Simulation summary

r2SCAN with independent particles and HSE06's gap, at long wavelengths gives tetragonal GeSe4Zn2 (space group I-42m, no. 121) a static birefringence Δn (IPA) of 0.016 and an independent-particle refractive index in the long-wavelength limit of 2.55.

r2SCAN with independent particles and HSE06's gap, at long wavelengths predicts that tetragonal CaP2Si (space group I-42d, no. 122) has a static birefringence Δn (IPA) of 0.190 and an independent-particle refractive index in the long-wavelength limit of 2.93.

r2SCAN+rVV10 with independent particles and HSE06's gap, at long wavelengths predicts that CdSiP2 (space group I-42d) has a static birefringence Δn (IPA) of 0.044 and an independent-particle refractive index in the long-wavelength limit of 3.03. As measured, it has a size of the birefringence of 0.05 (chalcopyrite, at 1000 nm) and a refractive index of 3.11 (at 1064 nm, along c, quoted index for the pump beam).

r2SCAN+rVV10 with independent particles and HSE06's gap, at long wavelengths predicts that monoclinic BeLi2S4Si (space group Pc, no. 7) has a static birefringence Δn (IPA) of 0.013 and an independent-particle refractive index in the long-wavelength limit of 2.11.